Simulation summary

Within MACE-MPA-0+D3(BJ) (machine-learned potential), mercuric fluoride in No. 225 is found to have a mean atomic volume of 14.9 A^3/atom. As measured, it has a volume of 14.17 Å³/atom (diffraction).